At the MACE-MPA-0 (machine-learned potential) level, TaMo5Ir6 in Pmm2 shows a bulk modulus K of 315 GPa. According to r²SCAN, a Cu atom occupying an Ir lattice site in Nb3Ir in Pm-3n (1 in every 8 substituted) has a ΔE_sub of 2.30 eV. At the TM level, the (11-20) surface of MoCoNi in P3m1 (5.2 Å thick film) shows a computed bandgap of 0.00 eV. According to HSE, HfNi6Si4 in P-6m2 (remark: doubtful: the average over energy may be far from the value at the Fermi level itself, and can even change the other way) has a DOS near E_F (about ±0.4 eV) of 0.346 states/eV per atom. At the HSE03 level, Mg4AgIn5 in P4/mmm shows a DOS near E_F (about ±0.2 eV) of 0.310 states/eV per atom. According to HSE, an Au atom occupying a Pd lattice site (site 1 of 2) in MgPd2Cu in I4/mmm (1 in every 16 substituted) (remark: doubtful: it includes the strain energy of another functional's geometry) has a ΔE_sub of 0.59 eV. At the r²SCAN level, a neutral Rb vacancy in Rb2PdF3Cl in Amm2 (28-atom cell) shows a net magnetic moment of the simulation cell (spin only) of 1 μ_B and a maximum site-projected spin moment of 0.176 μ_B. According to HISS, the (110) surface of RhAg3Zn4 in P4/mmm (6.5 Å film) has a computed bandgap of 0.00 eV. According to GGA-PBEsol, a neutral Lu vacancy in LuAg4 in C2/m (30-atom cell) has a DOS near E_F (about ±0.4 eV) of 0.345 states/eV per atom. According to r2SCAN+D3(BJ), a Br atom occupying an O lattice site in paratellurite (tellurium dioxide) (1 in every 16 substituted) has a net magnetic moment of the simulation cell (spin only) of 1 μ_B and a maximum site-projected spin moment of 0.160 μ_B. According to GGA-PBEsol, AgInS2 (silver indium sulfide) in Pmn2_1 has an atomic volume of 24.1 A^3/atom. Measurements on AgInS2 (R-3m) find a volume of 19.76 Å³/atom (diffraction). According to SCAN+rVV10, NaMoF6 in Fm-3m has a magnetization M of 0.12 Bohr magnetons per atom. According to GGA-PBEsol, RuCoNi2 in R-3m (remark: without LO-TO splitting) has a maximum zone-center phonon frequency (no LO-TO splitting) of 274 1/cm. At the r²SCAN level, a neutral Ga vacancy (site 1 of 3) in Sc2In3Ga3N8 in Cm (32-atom cell) (remark: doubtful: the cell, or its vacuum, may be too small for this result) shows an average displacement of first-nearest-neighbor atoms away from the defect site of 0.648 Å and a largest displacement of a host atom of 1.127 Å. According to HSE, Ba6Sr2Pd in Fm-3m (remark: doubtful: it includes the strain energy of another functional's geometry) has a heat of formation of -0.20 eV atom⁻¹. According to DFT-LDA, the (100) surface of PdAg8 in I4/mmm (8.6 Å thick film) has a WF of 4.34 eV. At the r²SCAN level, the (100) surface of Zr2Co2Sn in Cmmm (7.7 Å thick film) shows a WF of 3.91 eV. According to r²SCAN, a Pd atom occupying a Ni lattice site (next to 12 Ni) in Ni3Cu3Al2 in P3m1 (16.7% Pd-doped) has a DOS near E_F (about ±0.4 eV) of 0.666 states/eV per atom, a spin polarization P close to the Fermi level of -40.32 %, a net magnetic moment of the simulation cell (spin only) of 2.639 μ_B and a maximum site-projected spin moment of 0.830 μ_B. At the PET-OMat-S (machine-learned potential) level, a Si atom occupying an In lattice site in CuAu-ordered copper indium sulfide in P-4m2 (1 in every 8 substituted) shows a ΔE_sub of 0.85 eV. According to HSE, Sr5Nb4O15 in P-3m1 has a computed bandgap of 4.16 eV. Measurements on Sr5Nb4O15 (P-3c1) find an optical gap of 4.04 eV (at an unstated temperature, from the onset of diffuse reflectance, on a powder). At the HSE level, a (100) surface slab of PtZn3 (~8 Å thick, outermost Pt replaced by Ni) (remark: doubtful) shows a WF of 4.32 eV. According to r²SCAN, a Re atom occupying a Ti lattice site in rock-salt titanium carbide (1 in every 16 substituted) (remark: doubtful) has a ΔE_sub of 2.31 eV. At the r2SCAN+D3(BJ)-ATM level, Ti6CO2 in Pnnm shows a DOS near E_F (about ±0.4 eV) of 0.681 states/eV per atom. At the SG4 level, the (100) surface of IrCu3 in P4/nmm (8.0 Å thick film) shows a computed bandgap of 0.00 eV.